crystal  space group  system  functional  remark  result  expt.
Y3GaN2(10-10)  P63/mmc  -  DFT-r2SCAN  on (10−10), nearest to Y  DFT-r2SCAN reaction barrier for H2 dissociation starting from the free molecule and clean surface 0.002 eV; transition-state energy ETS for dissociative adsorption of H2 (r²SCAN) 0.00 eV  -
Ga8SiO14  Pmc21  (100) surface, atoms: as cut  DFT-r2SCAN  -  ionisation energy I at the semilocal level 6.43 eV; electron affinity (semilocal DFT) 3.52 eV  -
perovskite SrIrO3  Pnma  (011) surface  DFT-r2SCAN  -  work function φ 3.87 eV  SrIrO3 (orthorhombic perovskite, Pnma): work function 5.3 eV (film, XPS secondary electron cut-off)
ordered Mg0.5Hg0.5SiP2(101)  I-4  -  DFT-r2SCAN  may be polar  surface formation energy 0.96 J/m2  -
TiFeGe2  Pbam  dilute In dopant  DFT-r2SCAN  -  solution enthalpy ΔH_sol of indium 0.43 eV; solution energy of In referenced to its chemical potential at saturation 0.43 eV; volume change per In solute atom 6.7 Å³  -
CuVO3  R3c  -  DFT-HSE06  -  theoretical direct gap Eg^dir 1.42 eV  -
CoPd3Si8(221)  Pm-3m  nonmagnetic calculation  DFT-r2SCAN  -  surface formation energy 1.03 J/m2  -
AlSn7O16  Immm  -  r²SCANh  -  ρ 6.62 g cm⁻³; energy relative to the most stable decomposition products 85 meV/atom  -
BaMg2Sb2  P-3m1  -  r²SCAN+rVV10  -  theoretical direct gap Eg^dir 1.93 eV  -
ZrSi2-type HfGe2  -  -  DFT-r2SCAN  -  formation energy -0.48 eV atom⁻¹  -
2H-GaAs  -  -  r²SCAN+rVV10, averaged at 300 K  -  direction-averaged hole mass 0.54 m_e  GaAs (F-43m): hole mass 0.48 m_e
Zr3BN  Cmcm  (023) surface  DFT-r2SCAN  -  surface formation energy 1.90 J/m2  -